At the DFT-PBE level, Sn2CdTe3 (P-3m1) shows an E_form of -0.3 eV atom⁻¹.
At the DFT (LDA) level, Sn2Ni9Sb (I4/mmm) (remark: doubtful: it includes the strain energy of another functional's geometry) shows an E_form of -0.1 eV atom⁻¹.
At the DFT-PBEsol level, In7P4As3 (Cm) shows an E_form of -0.2 eV atom⁻¹.
At the MACE-MPA-0 (machine-learned potential) level, In2AgNi (P2/m) shows an E_form of -0.1 eV atom⁻¹.
At the AM05 level, CsW2Se6 (Fd-3m) (remark: doubtful: it includes the strain energy of another functional's geometry) shows an E_form of -0.2 eV atom⁻¹.
According to DFT (LDA), NiFeP2Br2 (Pm) (remark: doubtful: it includes the strain energy of another functional's geometry) has an E_form of -0.4 eV atom⁻¹.
According to DFT-PBEsol, GaKSTe (R3m) has an E_form of -0.6 eV atom⁻¹.
At the DFT-PBEsol level, ordered Ni2In0.5Ga0.5Sn (Pmmm) shows an E_form of -0.2 eV atom⁻¹.
According to DFT-PBEsol, LiNa2Te3 (Cmcm) has an E_form of -0.7 eV atom⁻¹.
According to PBE+D3(BJ), ReSeTe (P-6m2) has an E_form of 0.1 eV atom⁻¹.
At the PET-OMat-S (machine-learned potential) level, beta-NaS (P63/mmc) shows an E_form of -0.9 eV atom⁻¹. In experiments on it, the formation enthalpy is -398 kJ/mol for Na2S2 (powder, 298.15 K, experimental value quoted from the National Bureau of Standards tables).
At the PET-OMat-S (machine-learned potential) level, InAl3AsBi3 (Cm) shows an E_form of 0.0 eV atom⁻¹.
According to DFT (LDA), ordered Sn0.25Ge0.75Te (C2/m) has an E_form of -0.1 eV atom⁻¹.
At the DFT-r2SCAN level, NbW3O8 (Cm) shows an E_form of -2.1 eV atom⁻¹.
According to rev-vdW-DF2, Cd3Sn5S8 (Fmm2) has an E_form of -0.4 eV atom⁻¹.
According to PET-OMat-S (machine-learned potential), Sr4As3 (I-43d) has an E_form of -1.1 eV atom⁻¹.